Calculated properties

Compound & Space group & Case & Method & Remark & Average volume per atom [Å3/atom] & experiment \\
\hline
YAl$_3$N$_4$ & Cmmm & ε$_{biax}$ = +3% in the (001) plane & DFT-PBE & - & 10.6 & - \\
Zn4TeSSe2 & P3m1 & -1% biaxial strain in the (0001) plane & PET-OMAD-S (machine-learned potential) & - & 22.6 & - \\
KCuWN$_2$ & P$\bar{4}$m2 & - & DFT-PBEsol & - & 16.5 & - \\
Ag2PdSn & Pm & -3% uniaxial strain along [001] & DFT-PBE & - & 18.4 & - \\
silver(I) telluride (Ag$_2$Te) & F$\bar{4}$3m & external pressure of 2 GPa & PET-MAD-S 1.6 (machine-learned potential) & - & 23.3 & Ag2Te (P21/c) at ambient pressure: volume 22.56 Å³/atom (297 K, diffraction) \\
diindium tritelluride (In$_2$Te$_3$) & P6$_1$ & - & PET-MAD-S 1.6 (machine-learned potential) & - & 36.6 & In2Te3 (F-43m): volume 35.18 Å³/atom (diffraction) \\
PtPdNi$_2$Si$_4$ & Pm & - & DFT-PBE & - & 13.7 & - \\
cubic SrF2 & Fm-3m & +1.2% biaxial strain in the (110) plane & AM05 & - & 16.5 & unstrained SrF2 (Fm-3m): volume 16.26 Å³/atom (diffraction) \\
Ba$_2$AuSbS$_4$ & Pmmm & external pressure of 1.5 GPa & PET-OMat-S (machine-learned potential) & doubtful: it relaxed to a cell whose proportions differ from the given one's by over 8% & 28.6 & - \\
WMoS2Se2 & Pm & +2% biaxial strain in the (001) plane & GFN1-xTB (tight binding) & doubtful: it relaxed to a cell whose proportions differ from the given one's by over 8% & 18.9 & - \\
trigonal selenium & - & - & r2SCAN+D3(BJ) & - & 27.0 & volume 26.10 Å³/atom (diffraction) \\
In4Cl3Br & P4/mmm & - & DFT-PBEsol & - & 26.7 & - \\
Sc2YAlO6 & P-6m2 & - & DFT-PBEsol & - & 12.1 & - \\
51R-silicon carbide & R3m & ε$_{biax}$ = +1.6% in the (0001) plane & PET-OMat-S (machine-learned potential) & - & 10.8 & unstrained SiC (51-layer polytype, R3m): volume 10.34 Å³/atom (diffraction) \\
Ba$_2$NBr & R$\bar{3}$m & - & PBE+D3(BJ) & - & 29.1 & - \\
Mg$_5$Hg$_2$O$_7$ & R$\bar{3}$m & - & DFT-PBEsol & - & 10.7 & - \\
titanium orthosilicate (TiSiO$_4$) & R$\bar{3}$m & - & SevenNet-l3i5 (machine-learned potential) & - & 21.0 & - \\
body-centered tetragonal zinc(II) oxide & - & - & CHGNet 0.3.0 (machine-learned potential) & - & 12.9 & ZnO (P63mc): volume 11.90 Å³/atom (293 K, diffraction) \\
NbRu2Co3 & P3m1 & - & MACE-MPA-0 (machine-learned potential) & - & 13.3 & - \\
rhombohedral bismuth & R$\bar{3}$m & - & DFT (LDA) & - & 33.4 & volume 34.99 Å³/atom (4 K, diffraction) \\
ordered Al$_2$Se$_{1.5}$Te$_{1.5}$ & P2/m & ε$_{biax}$ = +0.5% in the (001) plane & PBE+D3(BJ) & - & 24.2 & - \\
ordered W$_{0.75}$Mo$_{0.25}$Se$_2$ & Pmm2 & [010] axis strained uniaxially by +2.4% & PBE+D3(BJ) & - & 20.3 & - \\
AlBN2 & Pmc21 & +2% uniaxial strain along [100] & DFT (LDA) & - & 7.9 & - \\
Na$_2$Cd$_3$Se$_4$ & P$\bar{4}$3m & - & DFT-PBEsol & - & 27.8 & - \\
InGa3Al2N6 & Pm & - & DFT-PBEsol & - & 11.7 & - \\
hexagonal titanium diboride & - & - & CHGNet 0.3.0 (machine-learned potential) & - & 8.6 & volume 8.59 Å³/atom (diffraction) \\
Mg3Se2Te & P63mc & - & DFT-PBEsol & - & 28.4 & - \\
ordered Sn$_{0.5}$Ge$_{0.5}$Te & R$\bar{3}$m & - & DFT-PBEsol & - & 28.2 & - \\
Pt3NiGeSi3 & Pm & at 16 GPa & SevenNet-l3i5 (machine-learned potential) & - & 13.7 & - \\
Ge2Sc2SeTe4 & Cm & - & MACE-MPA-0 (machine-learned potential) & - & 28.3 & - \\
MoSi2-type Hf$_2$Cu & I4/mmm & - & DFT-r2SCAN & - & 18.4 & volume 18.64 Å³/atom (diffraction) \\
cobalt(II) chromate (CoCrO$_4$) & Cmcm & ε$_{biax}$ = +0.8% in the (010) plane & MACE-MPA-0 (machine-learned potential) & - & 12.9 & unstrained CoCrO4 (Cmcm): volume 11.92 Å³/atom (diffraction) \\